Simulation summary

Task: estimate the PET-OMat-S (machine-learned potential) result for InSn in P4/nmm (2 + 2 superlattice).
Answer: volume per atom 28.0 Å³ per atom

Task: estimate the SevenNet-l3i5 (machine-learned potential) result for perovskite-type RbNbO3 in Amm2.
Answer: volume per atom 14.5 Å³ per atom
In the lab, it shows a volume of 13.63 Å³/atom (300 K, diffraction).

Task: estimate the EAM (force field) result for Ti4Ni3Pt3 in Amm2 (1 + 1 superlattice).
Answer: volume per atom 14.6 Å³ per atom

Task: estimate the vdW-DF3-opt1 result for Mo in P6/mmm.
Answer: volume per atom 15.8 Å³ per atom
In experiments on Mo (Im-3m), the volume is 15.57 Å³/atom (diffraction).

Q: What does HSE06 hybrid DFT give for BaLiCuO2 in Imma (1 + 1 superlattice)?
A: The volume per atom is 16.3 Å³ per atom.

Task: estimate the DFT (PBEsol) result for SrAgBi in #186.
Answer: volume per atom 28.2 Å³ per atom
When SrAgBi (P63/mmc) is measured, the volume is 29.10 Å³/atom (diffraction).

Task: estimate the BLYP result for CaAsH in #160.
Answer: volume per atom 20.3 Å³ per atom

Task: estimate the MACE-MPA-0 (machine-learned potential) result for zinc-blende SiGe in F-43m.
Answer: volume per atom 21.7 Å³ per atom

Task: estimate the MS1 result for ScAlTe3 in #25 (2/2 SL).
Answer: volume per atom 40.1 Å³ per atom

Q: What does HSE06 hybrid DFT give for ordered NaCuBr0.5Cl0.5I in #156 (2/2 SL)?
A: The volume per atom is 30.7 Å³ per atom.

Q: What does r2SCAN meta-GGA give for CrRu2Zn2 in #139?
A: The volume per atom is 13.2 Å³ per atom.

Task: estimate the DFT (PBEsol) result for TaMoC2 in #187 (1/1 SL).
Answer: volume per atom 10.7 Å³ per atom

Task: estimate the rSCAN result for AlSe in #225.
Answer: volume per atom 20.0 Å³ per atom

Task: estimate the HSE06 hybrid DFT result for B19 TiAu (remark: doubtful).
Answer: volume per atom 16.9 Å³ per atom
In experiments on TiAu (Pm-3m), the volume is 17.23 Å³/atom (diffraction).

Task: estimate the r2SCAN meta-GGA result for ZrScAl in #156 (4/4 SL).
Answer: volume per atom 20.9 Å³ per atom

Q: What does Stillinger-Weber (force field) give for ordered Cd0.5Hg0.5Se in #115 (2/2 SL)?
A: The volume per atom is 27.9 Å³ per atom.

Q: What does r2SCAN meta-GGA give for paramontroseite VO2?
A: The volume per atom is 10.5 Å³ per atom.
When it is measured, the volume is 11.21 Å³/atom (diffraction).

Task: estimate the HSE06 hybrid DFT result for LiCuAl2Se2S2 in #81 (2/2 SL).
Answer: volume per atom 20.7 Å³ per atom

Task: estimate the DFT (PBEsol) result for zinc-blende ZnSe.
Answer: volume per atom 22.4 Å³ per atom
Experiment gives ZnSe (F-43m) a volume of 22.55 Å³/atom (diffraction).

Q: What does SevenNet-l3i5 (machine-learned potential) give for PtIn2 in #225?
A: The volume per atom is 22.7 Å³ per atom.
Measurements on it find a volume of 21.37 Å³/atom (diffraction).

Task: estimate the MACE-MPA-0 (machine-learned potential) result for hexagonal Ti3Sn.
Answer: volume per atom 17.9 Å³ per atom

Q: What does DFT (PBEsol) give for ordered Mg0.5Zn0.5PbBi2 in #123 (1/1 SL)?
A: The volume per atom is 27.6 Å³ per atom.

Q: What does DFT (PBEsol) give for Ag4PtAu in #164 (2/2 SL)?
A: The volume per atom is 16.3 Å³ per atom.

Q: What does PET-OMat-S (machine-learned potential) give for Li2ReS3 in #167?
A: The volume per atom is 14.9 Å³ per atom.